First-principles data

| Compound | Space group | Case | Functional | Remark | Computed band gap [eV] | lab value |
|---|---|---|---|---|---|---|
| B2 NaCl | Pm-3m | - | LDA | - | 3.99 | NaCl (phase not stated): band gap 8.5 eV (approximate, exciton absorption not clearly separated, optical absorption) |
| Fe₂Co₃Pd₃ | P4̄m2, no. 115 | - | GGA-PBE | - | 0.00 | - |
| Zr₃CN | R3c, no. 161 | (101̄0) biaxial strain, ε = +2% | GGA-PBE | - | 0.00 | - |
| SnCdS₂ | P4mm, no. 99 | with the lattice vectors of SnMgS₂ | rev-vdW-DF2 | - | 0.00 | - |
| Sr₂NiTeO₆ | I4/m, no. 87 | - | r²SCAN | not the ground state | 1.66 | Sr2NiTeO6 (C2/m): optical gap 3.71 eV (from a Tauc plot for direct transitions, at 298 K, by diffuse reflectance, on a powder) |
| ordered Sn₀.₂₅Ge₀.₅Si₀.₂₅O₂ | Cmm2, no. 35 | - | SCAN | - | 2.36 | - |
| SnSiGe2 | P-4m2 | - | HSE | - | 0.50 | - |
| SrCaNCl | R3m, no. 160 | (0001) biaxial strain, ε = +3.6% | r²SCAN | - | 2.48 | - |
| La2TiBiO6 | R3 | - | GGA-PBE | - | 0.58 | - |
| ordered Ge₀.₁₂₅Si₀.₈₇₅ | R3m, no. 160 | - | GGA-PBE | - | 0.53 | - |
| CuC₂N₂Se₂ | - | 2D sheet, with the lattice vectors of CuC₂N₂S₂ | PW91 | - | 0.00 | - |
| ordered CdSe₀.₅Te₀.₅ | Pmmn, no. 59 | - | HSE | - | 0.00 | - |
| GaScO₃ | R3̄, no. 148 | +0.75% uniaxial deformation along [112̄0] | LDA | - | 4.17 | - |
| SnGe3Te4 | C2/m | -3.6% uniaxial strain along [100], other dimensions held | GGA-PBEsol | - | 0.00 | - |
| Au₃Ag₂Sn | C2/m, no. 12 | (001) biaxial strain, ε = -0.5% | GGA-PBE | - | 0.00 | - |
| SnSi4CGe4 | R3m | at 9 GPa | LDA | - | 0.00 | - |
| ZrSnS₄ | P3̄m1, no. 164 | - | HSE | - | 1.57 | - |
| NaAgS | Pnma | at 4 GPa | GGA-PBE | - | 0.15 | - |
| MgZnO2 | P4/mmm | -2.25% biaxial strain in the (100) plane, other dimensions held | HSE06@PBE | - | 3.50 | MgZnO2 (alloy, P63mc): band gap 4.5 eV (film) |
| alpha-Si₃N₄ | - | at 1.5 gigapascals | HSEsol | - | 5.97 | Si3N4 (P31c) at ambient pressure: optical gap 5.6 eV (powder, diffuse reflectance edge) |
| ordered In₀.₇₅Ga₀.₂₅Se | P3m1, no. 156 | -1.2% uniaxial deformation along [11̄00] | PBE+D3(BJ) | - | 0.41 | - |
| calcite LuBO3 | R-3c | - | AM05 | - | 5.08 | - |
| LaYAl2O6 | I-42m | at 1.5 GPa | HSE06+D3(BJ) | - | 5.16 | - |
| CsCl-type NiAl | - | +1.5% [110]/[001] shear strain | GGA-PBE | - | 0.00 | unstrained NiAl (CsCl structure, Pm-3m): band gap 0 eV (metallic, no gap) |
| LiI | Fm3̄m, no. 225 | at 3 gigapascals | GGA-PBE | - | 4.36 | LiI (Fm-3m) at ambient pressure: band gap 5.9 eV |
| CoAu₂Cu | C2/m, no. 12 | - | LDA | - | 0.00 | - |
| BaMgTe₄ | P2₁/c, no. 14 | - | PBE0@PBE | - | 2.27 | - |
| Sn3PbS2Se2 | - | sheet, +4.5% biaxial strain in its plane | HSE | - | 1.96 | - |
| ordered GaAl₀.₅In₀.₅O₃ | R3, no. 146 | at 4 gigapascals | PBE0@PBE | - | 5.22 | - |
| ZrSSe | - | 2D sheet, with the lattice vectors of SnSSe | LDA (VWN) | - | 0.57 | - |
| WS₂ | P6₃/mmc, no. 194 | -1% uniaxial deformation along [112̄0] | GW (G₀W₀@PBE) | - | 1.35 | unstrained WS2 (2H, P63/mmc): band gap 1.35 eV (bulk) |
| FeSi-type RuSi | P2₁3, no. 198 | - | HSE | - | 0.76 | band gap 0.31 eV (activated resistivity) |